Computed values

formula; space group; case; observed; functional; result
Si6CGe5; P3m1, No. 156; -; -; PBEsol; electronic density of states near the Fermi level (within about 0.4 eV) 0.088 states/eV per atom
ZnTe; P6422; -; ZnTe (F-43m): volume = 28.08 Å³/atom (diffraction); r²SCAN; mean atomic volume 25.7 Å^3/atom
AlIn7N8; Pm, No. 6; -1% biaxial strain parallel to (001); -; GFN1-xTB (tight binding); "energy difference ΔE with respect to the unstrained lattice 1.468 meV/atom; half-trace of the in-plane stress tensor (compression negative) -1.424 GPa"
SnTiPb2O6; I4mm, No. 107; +0.8% biaxial strain parallel to (001); -; MACE-MPA-0 (machine-learned potential); mean atomic volume 13.6 Å^3/atom